| compound | space group | system | experimental value | method | remark | result |
|---|---|---|---|---|---|---|
| BiInSb2Te6 | Cm | -1% uniaxial strain along [010] | - | PBE+D3(BJ) | doubtful | DOS within ~0.2 eV of EF 0.082 states/eV per atom |
| ScAlIn2O6 | R3 | (10-10)-plane biaxial strain: +1.2% | - | r2SCAN meta-GGA | - | c-axis lattice parameter 14.18 Å; ρ 5.768 g/cm^3; mean nearest-neighbour (NN) spacing 1.992 Å; min. Sc–1NN distance 2.051 Å; longest Sc bond length in the first coordination shell 2.239 Å; ε⊥ (normal to the (10-10) plane) -0.917 % |
| rock-salt YS | Fm-3m | - | shear modulus = 48.88 GPa (NaCl type, polycrystal), Young's modulus = 125.5 GPa (single crystal, isotropic average of ultrasonic single-crystal elastic constants), C11 = 250 GPa, C12 = 20 GPa | DFT (PBE) | - | DOS within ~0.2 eV of EF 0.465 states/eV per atom; mean Fermi velocity ⟨vF⟩ 8.566 10⁵ m/s; VRH shear modulus G 42.78 GPa; aggregate Young's modulus Y (VRH) 111.5 GPa; second-order elastic constant C11 227.3 GPa; second-order elastic constant C12 27.75 GPa |
| SnSb2Te4 | - | sheet | - | DFT (PBE) | - | IP 4.94 eV |
| W4S5Se3 | P3m1 | - | - | PBE+D3(BJ) | - | conduction-band effective mass 0.54 m₀ |
| GeS | - | sheet | - | rev-vdW-DF2 | - | electron affinity 3.47 eV |
| SrV2Rh2 | Fddd | - | - | DFT (PBE) | - | total magnetic moment per atom 0.00 μ_B/atom |
| CsLaSn2S6 | P4/mmm | - | - | DFT (PBEsol) | - | ρ 4.703 g/cm^3; mean nearest-neighbour (NN) spacing 2.691 Å; lattice parameter a 4.939 Å; c-axis lattice parameter 10.16 Å; ⟨d⟩ from the Cs site to its 4 NNs 3.492 Å |
| IrP2 | P21/c | lattice fixed to that of IrAs2 | - | DFT-LDA | - | theoretical smallest direct gap 1.175 eV |
| RbAu2Br3 | Cmcm | - | - | LAK | doubtful: it includes the strain energy of another functional's geometry | formation energy per atom -0.87 eV atom⁻¹ |
| ScZn2 | I4/mmm | - | - | PET-OMAD-S (machine-learned potential) | - | volume 16.5 A^3/atom |
| Fe4Co | Fmmm | -1% uniaxial strain along [010] | - | DFT (PBE) | - | volume 11.4 A^3/atom |
| PtAu | P-6m2 | - | - | DFT (PBE) | - | DOS within ~0.2 eV of EF 0.514 states/eV per atom; mean Fermi velocity ⟨vF⟩ 7.187 10⁵ m/s; VRH shear modulus G 44.25 GPa; aggregate Young's modulus Y (VRH) 122.4 GPa; energy relative to the CuPt-type phase 17.54 meV per atom |
| MgZn3O4 | Pc | - | - | MACE-MPA-0 (machine-learned potential) | - | formation energy per atom -1.87 eV atom⁻¹ |
| Hf2GeSiO8 | P3m1 | - | - | DFT (PBEsol) | - | formation energy per atom -2.69 eV atom⁻¹ |
| GeSi4 | R-3m | -1.5% (0001) biaxial strain, out-of-plane dimension fixed | - | DFT (PBE) | - | mean nearest-neighbour (NN) spacing 2.357 Å; min. Ge–1NN distance 2.375 Å; longest Ge bond length in the first coordination shell 2.411 Å |